At the r2SCAN meta-GGA level, RbRhO₂ (R-3m, no. 166) shows a volume of 13.5 Å³/atom.
At the r²SCAN+D3 level, barium pernitride (BaN₂) (I4/mmm, no. 139) shows a volume of 18.2 Å³/atom. Experiment gives BaN2 (C2/c) a volume of 18.39 Å³/atom (295 K, diffraction).
According to r²SCAN+rVV10, RbUCl₆ (R-3, no. 148) (remark: the magnetic order is undecided) has a maximum magnetic moment on an individual atom of 1.09 μ_B, a μ_0M_s of 0.05 T and an E(lowest non-FM order) − E(FM) of 0.0 meV per magnetic atom.
According to r2SCAN meta-GGA, LiSr₃SbO₆ (R-3c, no. 167) has a net spin moment of 0.00 μ_B/atom.